r²SCAN+rVV10 predicts that GdNiZnGa3 (Cmcm) has a largest site-resolved magnetic moment of 7.08 μ_B, a μ_0M_s of 0.00 T, an absolute DOS spin polarization at E_F of 0.0 % and an energy gain of the FM state over the most stable alternative spin configuration of -11 meV per magnetic atom.
DFT (r2SCAN) gives double perovskite La2MgRhO6 (remark: the magnetic order is undecided) a largest site-resolved magnetic moment of 0.51 μ_B, a μ_0M_s of 0.09 T and an energy gain of the FM state over the most stable alternative spin configuration of 3 meV per magnetic atom.
DFT (r2SCAN) gives Ca3Lu (Pm-3m) a density ρ of 3.14 g/cm^3, an E_hull (compound itself excluded from the hull) of 177 meV/atom, an energy of cohesion of 2.47 eV atom⁻¹ and a N(E_F) of 1.03 per eV per atom.
DFT (PBE) predicts that Cs5GdTe4 (Pmmn) has a mean atomic volume of 61.8 Å³/atom.
DFT (r2SCAN) predicts that Ca3La2Sb3As (P6_3/mcm) has a net spin moment of 0.00 μ_B/atom.
DFT (r2SCAN) gives Cu6S5 (P-3m1) a ΔE_f of -0.17 eV atom⁻¹.
r²SCAN linear response, mean field predicts that Ac2NiPdO6 (R-3) (transition: Néel) has a Néel temperature in the mean-field approximation (linear response) of 182 K.
r²SCAN+rVV10 gives LiGeN (R-3m) a calculated VBM–CBM gap of 1.45 eV.
DFT (r2SCAN) gives NaTmMg2Pb4 (I4/mmm) a ΔE_f of -0.27 eV atom⁻¹.
r²SCAN+U gives Sr2TiReO6 (P4/m) a largest site-resolved magnetic moment of 1.07 μ_B, a μ_0M_s of 0.00 T and an energy gain of the FM state over the most stable alternative spin configuration of -371 meV per magnetic atom.
DFT (r2SCAN) gives V2O5 (Fdd2) a calculated VBM–CBM gap of 3.02 eV. As measured, V2O5 (Pmmn) has a band gap of 2.23 eV.
DFT (r2SCAN) gives MnGeO3 (Pnma) a mean atomic volume of 9.6 Å³/atom. In the lab, MnGeO3 (Pbca) shows a volume of 12.07 Å³/atom (diffraction).
DFT (PBE) gives LiBaLaBeO4 (Cmc2_1) a ΔE_f of -2.61 eV atom⁻¹.
r²SCAN+rVV10 predicts that BaAgO2Cl (Fmmm) has a mean atomic volume of 19.5 Å³/atom.
rev-vdW-DF2 predicts that SbNS2F6 (C2/m) has a ΔE_f of -1.54 eV atom⁻¹.
PET-MAD, in a cluster expansion on structures that the potential relaxed and DFT didn't gives Y2AlSi2 (Immm) (pair: Al Si) a proportion of antisites at 1000 K predicted by a cluster expansion of machine learning interatomic potential energies of 0.1 % and an energy of ordering from the cluster expansion of a machine-learned force field of 149 meV/atom.